{"formula": "WMoP2Cl2", "sg": "P-6m2", "xc": "PBE+D3(BJ)", "enthalpy of formation [eV atom⁻¹]": -0.1}
{"formula": "monoclinic Y2Tl2S3O", "sg": "#6", "case": "-2% equibiaxial strain in (001)", "xc": "r2SCAN+rVV10", "harmonic mean of the directional hole effective masses [mₑ]": 0.413}
{"formula": "hexagonal tungsten monocarbide", "case": "external pressure of 10 GPa", "xc": "LDA", "DOS within ~0.2 eV of EF [states/eV per atom]": 0.147}
{"formula": "SrSnBr4", "sg": "P4/nmm", "case": "at 4 GPa", "xc": "optB88-vdW", "conduction-band effective mass [mₑ]": 0.45}
{"formula": "Bi2Sb4Te9", "sg": "P-3m1", "case": "-4.5% biaxial strain in the (0001) plane", "xc": "TPSS", "remark": "doubtful: the gap is so narrow that the bands may be crossed or inverted", "calculated Eg^dir [eV]": 0.534}
{"formula": "orthorhombic Si3GeSn2", "sg": "#22", "xc": "MACE-MPA-0 (machine-learned potential)", "enthalpy of formation [eV atom⁻¹]": 0.3}
{"formula": "monoclinic Al2GaInN4", "sg": "#6", "xc": "r²SCAN", "conduction-band effective mass [mₑ]": 0.22}
{"formula": "NaCl-type caesium bromide", "xc": "GGA-PBE", "V/N [Å^3/atom]": 50}
{"formula": "orthorhombic Y2SbVO7", "sg": "#74", "xc": "PBE+U", "magnetization M [Bohr magnetons per atom]": 0.0}
{"formula": "orthorhombic Pt2VSi3", "sg": "#26", "case": "-2.4% equibiaxial strain in (001)", "xc": "GGA-PBEsol", "DOS within ~0.4 eV of EF [states/eV per atom]": 0.331, "strain energy [meV atom⁻¹]": 19.68, "avg. in-plane stress (+ = tension) [GPa]": -9.572}
{"formula": "rhombohedral ZnAg2Li4Ge", "sg": "#160", "case": "+0.75% strain applied along the [0001] axis", "xc": "GGA-PBEsol", "strain averaged over the two transverse directions [%]": -0.152}
{"formula": "CuPt-ordered InAlP2", "sg": "R3m", "xc": "PET-OMAD-S (machine-learned potential)", "enthalpy of formation [eV atom⁻¹]": -0.4}
{"formula": "orthorhombic B2NP", "sg": "#38", "case": "external pressure of 2 GPa", "xc": "r2SCAN+D3(BJ)", "V/N [Å^3/atom]": 12}
{"formula": "SrCaScGeO6", "sg": "F-43m", "xc": "vdW-DF2", "DOS within ~0.2 eV of EF [states/eV per atom]": 0.475}
{"formula": "cubic rhenium(VI) oxide", "sg": "#221", "xc": "r²SCAN", "cell length a [Å]": 3.765, "density [g/cm3]": 7.284, "mean nearest-neighbor separation [Å]": 1.883, "measured": "a = 3.75 Å (cubic), density = 7.424 g/cm³ (cubic, 293 K, X-ray density)"}
{"formula": "SnGeO4", "sg": "Pnc2", "xc": "rigid-ion Morse (force field)", "V/N [Å^3/atom]": 11}
{"formula": "rhombohedral Ta3LaSr3O12", "sg": "#160", "xc": "SevenNet-0 (machine-learned potential)", "enthalpy of formation [eV atom⁻¹]": -3.1}
{"formula": "LiMg2", "sg": "P-3m1", "case": "+0.75% uniaxial strain along [11-20]", "xc": "GGA-PBEsol", "calculated E_gap [eV]": 0.0}
{"formula": "Ga2Al3Sb4As", "sg": "R3m", "xc": "MACE-MPA-0 (machine-learned potential)", "elastic modulus C44 [GPa]": 23.00}
{"formula": "rhombohedral AlGa6As7", "sg": "#160", "case": "under uniaxial strain of +3% in the [1-100] direction, other dimensions fixed", "xc": "GGA-PBEsol", "remark": "doubtful: the gap is so narrow that the bands may be inverted", "harmonic mean of the directional hole effective masses [mₑ]": 0.052}
{"formula": "tetragonal AlFeLa2O6", "sg": "#123", "xc": "GGA-PBE", "cell length a [Å]": 3.825, "unit cell dimension c [Å]": 7.719, "density [g/cm3]": 6.715, "mean nearest-neighbor separation [Å]": 2.066, "d_min(La–first shell) [Å]": 2.705, "distance from La to its farthest first-shell neighbor [Å]": 2.719}
{"formula": "trigonal Sn5SiC6", "sg": "#157", "xc": "LDA", "V/N [Å^3/atom]": 15}
{"formula": "tetragonal Hg2BaAs2", "sg": "#139", "xc": "GGA-PBEsol", "V/N [Å^3/atom]": 25}
{"formula": "hexagonal AgK5Te3", "sg": "#189", "xc": "GGA-PBEsol", "conduction-band effective mass [mₑ]": 0.24}
{"formula": "trigonal SnSiC2", "sg": "#156", "case": "+3% strain applied along the [1-100] axis", "xc": "HSE06@PBE", "calculated Eg^dir [eV]": 2.825}
{"formula": "tetragonal Co2NI", "sg": "#115", "xc": "GGA-PBE", "enthalpy of formation [eV atom⁻¹]": 0.5}
{"formula": "rhombohedral diboron triselenide", "sg": "#167", "xc": "GLLB-SC", "harmonic mean of the directional hole effective masses [mₑ]": 0.456}
{"formula": "K2TaCl6", "sg": "Fm-3m", "xc": "GGA-PBEsol", "V/N [Å^3/atom]": 26, "measured": "volume = 27.72 Å³/atom (293 K, diffraction)"}
{"formula": "C-type lanthanum(III) oxide", "case": "+2.4% equibiaxial strain in (111)", "xc": "r2SCAN+D3(BJ)", "strain energy [meV atom⁻¹]": 12.04, "avg. in-plane stress (+ = tension) [GPa]": 4.282}
{"formula": "tetragonal CuCdO2", "sg": "#115", "xc": "PET-OMat-S (machine-learned potential)", "lowest zone-center optical phonon frequency (negative if imaginary) [cm-1]": 135.1}
{"formula": "CdSe", "case": "sheet", "xc": "HSE", "remark": "doubtful", "E_vac − E_VBM [eV]": 6.6}
{"formula": "trigonal AuInSb2", "sg": "#156", "xc": "HSE03", "calculated E_gap [eV]": 0.0}